DFT results

formula & symmetry & system & experiment & theory & calculated bandgap energy [eV] \\
\hline
CdHgPBr & Pmm2, #25 & at 8 GPa & - & GW (G0W0 from PBE) & 2.14 \\
LaFe2Ge2 & I4/mmm, #139 & - & band gap = 0 eV (a metal, no gap) & DFT-LDA & 0.00 \\
ScAlO3 & - & sheet & - & LAK & 2.70 \\
MoSeS & P-3m1, #164 & uniaxial [11-20] strain of -1.5% & MoSeS (P3m1): optical gap = 1.78 eV (film, 1 layer, 0 K, photoluminescence of the neutral exciton) & TASK & 0.74 \\
CuMn2AsSe4 & Cm & -1% biaxial strain in the (001) plane & - & DFT (PBEsol) & 0.26 \\
Pb2HfSnO6 & I4mm, #107 & - & - & AM05 & 2.39 \\
SnSi2CGe2 & P3m1, #156 & at 2 GPa & - & rev-vdW-DF2 & 0.00 \\
TaNbTiN3 & Amm2, #38 & at the lattice parameters of TaNbVN3 & - & r2SCAN meta-GGA & 0.00 \\